SrNdAlO4 (I4mm) by r2SCAN+rVV10 → E_form -3.50 eV atom⁻¹
ordered Mg₀.₂Zn₀.₈S (P3m1, #156) by r2SCAN → E_form -1.11 eV atom⁻¹
ScAsTe₃ (P2₁/m, #11) by r2SCAN+rVV10 → E_form -0.71 eV atom⁻¹
Laves phase KBi₂ by r2SCAN+rVV10 → E_form -0.36 eV atom⁻¹
Na₂ZnGe₃ (Cm, #8) by r2SCAN+rVV10 → E_form -0.13 eV atom⁻¹
La5Ni2Al3 (Cmcm) by r2SCAN → E_form -0.42 eV atom⁻¹
Nb₂Tc₂C₃ (C2/m, #12) by r2SCAN → E_form -0.28 eV atom⁻¹
Na3Mg2In3 (R-3m) by r2SCAN+rVV10 → E_form -0.14 eV atom⁻¹
Pd48SiP15 (Cm) by r2SCAN → E_form -0.52 eV atom⁻¹
In₃PTe₂Se (Pmn2₁, #31) by r2SCAN+rVV10 → E_form -0.44 eV atom⁻¹
Ga₂BiTe (P4/mmm, #123) by r2SCAN+rVV10 → E_form -0.05 eV atom⁻¹
ordered Ag₂Te₀.₅S₂.₅ (I4/m, #87) by r2SCANh → E_form -0.01 eV atom⁻¹
Na₂Ca₂(CO₃)₃ (Amm2, #38) by r2SCAN+rVV10 → E_form -2.28 eV atom⁻¹
Y₃Cu₄InW₈O₃₂ (C2, #5), non-spin-polarized by HSE06 → E_form -2.17 eV atom⁻¹
Ba₁₆Cu₁₅AuO₂₄ (Cm, #8) by r2SCANh → E_form -1.85 eV atom⁻¹
beta-iron(II) molybdate (C2/m, #12) by r2SCAN+U+rVV10 → E_form -1.82 eV atom⁻¹ [observed: formation enthalpy = -1060 kJ/mol, or -1.831 eV/atom (298 K, Kubaschewski's thermochemical tables)]
TlIn3S5 (C2/m) by r2SCAN → E_form -0.74 eV atom⁻¹
Sc₄GeS₃ (I4/mmm, #139) by r2SCAN+rVV10 → E_form -1.89 eV atom⁻¹
Sr₃Er₂O₅Br₂ (I4/mmm, #139) by r2SCAN → E_form -3.21 eV atom⁻¹
Ti4NiBi2 (I4/mcm) by r2SCAN → E_form -0.34 eV atom⁻¹
CaCuZn₃ (Cmcm, #63) by r2SCAN+rVV10 → E_form -0.19 eV atom⁻¹
(NF₄)(BF₄) (tetrafluoroammonium tetrafluoroborate) (Pbcm, #57) by r2SCAN+rVV10 → E_form -1.60 eV atom⁻¹
tetragonal bismuth oxide iodide by HSE06+D3 → E_form -1.00 eV atom⁻¹
Sc₄Ru₃Ga (R3̄m, #166) by r2SCAN → E_form -0.65 eV atom⁻¹